DFT results

- Co2Cr (Cmcm), +1% isotropic strain within the (001) plane: DFT (r2SCAN) lattice constant a 2.482 Å, lattice constant b 12.91 Å, lattice constant c 3.908 Å, density 9.010 g/cm³, mean distance to the nearest neighbour 2.421 Å, shortest distance from Cr to its first shell of neighbours 2.423 Å
- AgO6V2 (P-1), at p = 8 GPa: DFT (PBEsol) lattice constant a 3.548 Å, lattice constant b 4.909 Å, lattice constant c 6.425 Å, density 5.287 g/cm³, mean distance to the nearest neighbour 1.758 Å, shortest distance from O to its first shell of neighbours 1.670 Å
- O2Sc (C2/m), +2.4% isotropic strain within the (001) plane: hybrid DFT (HSE06) lattice constant a 6.710 Å, lattice constant b 3.444 Å, lattice constant c 5.609 Å, density 3.963 g/cm³, mean distance to the nearest neighbour 1.860 Å, shortest distance from O to its first shell of neighbours 1.430 Å
- MoNb3Ru2 (P4/mmm): DFT (r2SCAN) lattice constant a 3.188 Å, lattice constant c 9.505 Å, density 9.915 g/cm³, mean distance to the nearest neighbour 2.731 Å, shortest distance from Mo to its first shell of neighbours 2.737 Å, longest distance from Mo to its first shell of neighbours 2.737 Å
- Ag2CuNTe4 (I-4): DFT (r2SCAN) lattice constant a 6.317 Å, lattice constant c 10.17 Å, density 6.579 g/cm³, mean distance to the nearest neighbour 2.414 Å
- BiLaTe (P4/nmm): DFT (PBEsol) lattice constant a 4.455 Å, lattice constant c 9.504 Å, density 8.370 g/cm³, mean distance to the nearest neighbour 3.215 Å
- Ag12In3Ni (P4/mmm): DFT (r2SCAN) lattice constant a 4.177 Å, lattice constant c 16.20 Å, density 9.977 g/cm³, mean distance to the nearest neighbour 2.877 Å, shortest distance from Ni to its first shell of neighbours 2.766 Å, longest distance from Ni to its first shell of neighbours 2.953 Å
- CuNbO3 (C2/m), under uniaxial strain of +1.5% in the [100] direction: hybrid DFT (HSE06) lattice constant a 9.686 Å, lattice constant b 8.493 Å, lattice constant c 6.870 Å, density 4.808 g/cm³, mean distance to the nearest neighbour 1.842 Å, shortest distance from O to its first shell of neighbours 1.773 Å; vs experiment: CuNbO3 (C2/m): a = 9.499, b = 8.439, c = 6.768 Å (powder X-ray diffraction, on the paper's own axes)
- GeSi6Sn (C2), ordered I-4 structure: DFT (PBEsol) lattice constant a 7.921 Å, lattice constant b 11.17 Å, lattice constant c 5.606 Å, density 3.405 g/cm³, mean distance to the nearest neighbour 2.388 Å
- In4SSeTe2 (R3m), +2.25% isotropic strain within the (0001) plane: HSE06+D3 lattice constant a 4.236 Å, lattice constant c 50.83 Å, density 5.207 g/cm³, mean distance to the nearest neighbour 2.729 Å, shortest distance from In to its first shell of neighbours 2.611 Å, longest distance from In to its first shell of neighbours 2.821 Å
- CaGe2IrMn (I-4m2): DFT (PBEsol) lattice constant a 4.014 Å, lattice constant c 10.70 Å, density 8.335 g/cm³, mean distance to the nearest neighbour 2.578 Å
- BaNi6Sr (R-3m), at p = 4 GPa: DFT (r2SCAN) lattice constant a 4.012 Å, lattice constant c 30.49 Å, density 6.764 g/cm³, mean distance to the nearest neighbour 2.451 Å, shortest distance from Sr to its first shell of neighbours 2.771 Å, longest distance from Sr to its first shell of neighbours 2.771 Å
- NbSnPtS6 (P3m1), at 2 GPa: r²SCAN+rVV10 lattice constant a 3.514 Å, lattice constant c 16.46 Å, density 5.652 g/cm³, mean distance to the nearest neighbour 2.468 Å, shortest distance from S to its first shell of neighbours 2.377 Å, longest distance from S to its first shell of neighbours 2.529 Å
- GeSiO4 (Fdd2), -1.5% uniaxial strain along [001]: DFT (r2SCAN) lattice constant a 4.896 Å, lattice constant b 9.823 Å, lattice constant c 14.94 Å, density 3.046 g/cm³, mean distance to the nearest neighbour 1.628 Å, shortest distance from Si to its first shell of neighbours 1.600 Å
- Ba3Ge4 (Cmmm), -1% biaxial strain in the (001) plane: DFT (r2SCAN) lattice constant a 11.69 Å, lattice constant b 12.16 Å, lattice constant c 12.27 Å, density 5.348 g/cm³, mean distance to the nearest neighbour 2.913 Å, shortest distance from Ba to its first shell of neighbours 3.282 Å; vs experiment: Ba3Ge4 (Cmmm): a = 11.799, b = 12.21, c = 12.097 Å (diffraction, on the paper's own axes)
- HfN4Ti2V (R3m), +1.5% isotropic strain within the (0001) plane: DFT (r2SCAN) lattice constant a 3.091 Å, lattice constant c 29.09 Å, density 7.888 g/cm³, mean distance to the nearest neighbour 2.146 Å, shortest distance from V to its first shell of neighbours 2.117 Å, longest distance from V to its first shell of neighbours 2.144 Å